Computed values

SnNiZr half-Heusler by rVV10 -> E_form -0.64 eV/atom
B1 YN by revPBE+D3 -> E_form -1.84 eV/atom [measured: formation enthalpy = -71.5 kcal/mol (fcc, 298 K)]
β-FeB [Pnma] by HSE06+D3 -> bulk elastic modulus 174 GPa [measured: bulk modulus = 248 GPa (powder, X-ray diffraction in a diamond anvil cell to 24 GPa)]
Ti5Ge3 [P6_3/mcm] by DFT-LDA -> magnetic moment per atom 0.00 Bohr magnetons per atom
marcasite-type FeSe2 [Pnnm] by r2SCAN0 -> calculated E_g (direct) 3.54 eV
chalcopyrite GaAgTe2 by r²SCAN -> V/N 30.7 Å3/atom [measured: volume = 29.51 Å³/atom (diffraction)]
black orthorhombic PbCsI3 by HSE -> V/N 49.4 Å3/atom [measured: volume = 47.46 Å³/atom (295 K, diffraction)]
Ba2V4Te3O18 [C2/c] by vdW-DF2 -> V/N 16.5 Å3/atom [measured: volume = 15.09 Å³/atom (293 K, diffraction)]
Li2GeO3 [Cmc21] by r2SCAN+D3 (remark: the highest of several in any direction) -> long-wavelength LO phonon frequency ω_LO 911 cm-1
RbBO2 [R-3c] by HSEsol -> E_form -2.39 eV/atom [measured: formation enthalpy = -974.9 kJ/mol (298 K)]
Heusler AlHfNi2 by r2SCAN+D4 -> unit-cell parameter a 6.030 Å [measured: a = 6.08 Å]
wurtzite BeO [P6_3mc] by GGA-PBE -> bulk elastic modulus 209 GPa [measured: bulk modulus = 220.1 GPa (wurtzite)]
Al3Pt2 [P-3m1] by B3LYP -> unit-cell parameter a 4.261 Å, unit-cell parameter c 5.218 Å [measured: a = 4.207, c = 5.173 Å (Ni2Al3 type, powder XRD with LaB6 standard)]
C16 NiZr2 [I4/mcm] by BEEF-vdW, with its ensemble's spread -> E_form -0.33 eV/atom [measured: formation enthalpy = -93.5 kJ/mol (by direct synthesis calorimetry)]
rock-salt EuTe [Fm-3m] by revPBE+D3 (remark: the same as its TO mode, since it is a metal in this method) -> long-wavelength LO phonon frequency ω_LO 125 cm-1 [measured: EuTe (phase not stated): zone-centre LO phonon = 145 cm⁻¹ (1.8 K, resonant Raman scattering)]
spinel CdCr2Se4 [Fd-3m] by vdW-DF2 -> longitudinal sound speed 4.14 km/s, shear sound velocity 2.14 km/s, Debye temperature θ_D 242 K [measured: Debye temperature = 237 K (polycrystal, calorimetric, low-temperature heat capacity)]
Gd4GaSbS9 [Aea2] by r2SCAN+rVV10, corrected for spin-orbit coupling -> E_form -1.80 eV/atom
stannite Cu2CdSnSe4 [I-42m] by HSEsol -> unit-cell parameter a 5.806 Å, unit-cell parameter c 11.348 Å [measured: a = 5.834 Å (tetragonal)]
Sn2Ga2S5 [Pna2_1] by DFT-LDA -> calculated band-gap energy 1.33 eV [measured: Sn2Ga2S5 (orthorhombic): band gap = 2.14 eV]
santarosaite (CuB2O4) by r2SCAN+rVV10 -> E_form -2.13 eV/atom
monoclinic GaTe by OFR2 -> unit-cell parameter a 17.571 Å, b 4.067 Å, unit-cell parameter c 10.515 Å, unit-cell angle β 105.35 degrees [measured: a = 17.404, b = 4.077, c = 10.456 Å (on the paper's own axes)]
NaBH4 [P4_2/nmc] by vdW-DF-cx -> bulk elastic modulus 20 GPa [measured: bulk modulus = 22.2 GPa (tetragonal)]
EuCdGeS4 [Ama2] by B3LYP -> local spin moment on Eu 6.92 μB
K2SO4 [Pnma] by r²SCAN -> cohesion energy 4.31 eV/atom
Nb3Se5Cl7 [P2_1/m] by optB86b-vdW -> E_form -1.13 eV/atom
RhCeAs [Pnma] by rev-vdW-DF2 -> unit-cell parameter a 7.474 Å, b 4.368 Å, unit-cell parameter c 7.298 Å [measured: a = 7.535, b = 4.308, c = 7.365 Å (on the paper's own axes)]
Cs2In2Te6O16 [P-1] by BEEF-vdW -> calculated E_g (direct) 3.15 eV
alpha-Dy by revPBE+D3 (remark: 4f moments left out) -> magnetic moment per atom 0.00 Bohr magnetons per atom [measured: saturation moment per atom = 10 μB]
L12 Rh3Zr [Pm-3m] by r2SCAN+D4 -> longitudinal sound speed 6.03 km/s, shear sound velocity 3.35 km/s, Debye temperature θ_D 447 K [measured: Debye temperature = 436 K (calorimetric)]
karrooite (Ti2MgO5), geometry optimized with r2SCAN by DD-r2SCANH -> calculated band-gap energy 5.20 eV [measured: band gap = 3.4 eV (pseudobrookite)]
Cs2AgBiBr6 [Fm-3m] by GGA-PBE -> rigidity modulus μ of the isotropic aggregate 7.20 GPa, Young's modulus of a randomly oriented polycrystal 19.3 GPa, orientation-averaged Poisson's ratio 0.343, elastic tensor component C11 31.5 GPa, elastic tensor component C12 15.0 GPa, elastic tensor component C13 15.0 GPa [measured: Young's modulus = 22.6 GPa, C11 = 40.2 GPa (single crystal, 293 K, Brillouin light scattering), C12 = 17.63 GPa (single crystal, inelastic X-ray scattering)]
orthorhombic CoHoO3, using the r2SCAN+U-optimized structure by mBJ (remark: 4f levels left out) -> calculated band-gap energy 3.00 eV